Calculated properties

Task: estimate the PBE result for powellite (CaMoO4) (remark: the highest polar mode's).
Answer: νTO(Γ) 774 cm-1

Experimentally, LaFeO3 (Pnma) has a volume of 12.10 Å³/atom (50 K, diffraction).
Task: estimate the optB88-vdW result for orthorhombic LaFeO3.
Answer: atomic volume 11.6 A^3/atom

As measured, Co (P63/mmc) has a saturation moment per atom of 1.72 μB (bulk).
Task: estimate the vdW-DF2 result for hcp Co [P63/mmc].
Answer: total magnetic moment per atom 1.61 Bohr magnetons per atom

Experimentally, LaGaO3 (Pnma) has a band gap of 4.4 eV (orthorhombic perovskite).
Task: estimate the CAM-B3LYP result for orthorhombic LaGaO3 (single point on the r2SCAN geometry).
Answer: calculated band gap Eg 8.59 eV

In experiments on MnWO4 (P2/c), the electronic permittivity is 5.59 (monoclinic wolframite-type, single crystal, along a, 10 K, polarized infrared reflectivity).
Task: estimate the HSE06 result for hübnerite (MnWO4) (after r2SCAN+U structural relaxation) (remark: on the structure from r²SCAN+U).
Answer: electronic part of the relative permittivity (εel) 4.71

Experiment gives Tb4GaSbS9 (Aea2) a volume of 21.94 Å³/atom (293 K, diffraction).
Task: estimate the vdW-DF2 result for Tb4GaSbS9 [Aea2].
Answer: atomic volume 24.2 A^3/atom

As measured, IrS2 (Pnma) has a formation enthalpy of -144.8 kJ/mol (298 K).
Task: estimate the RPBE result for IrS2 [Pnma].
Answer: formation energy -0.30 eV/atom

As measured, SrCrO4 (P21/c) has a = 7.065, b = 7.376, c = 6.741 Å (monazite-type, P21/n setting, powder XRD, on the paper's own axes).
Q: What does r2SCANh give for SrCrO4 [P21/c]?
A: The lattice parameter a is 6.721 Å, the unit-cell edge length b is 7.376 Å, the unit-cell edge length c is 8.578 Å and the lattice angle β is 126.56 °.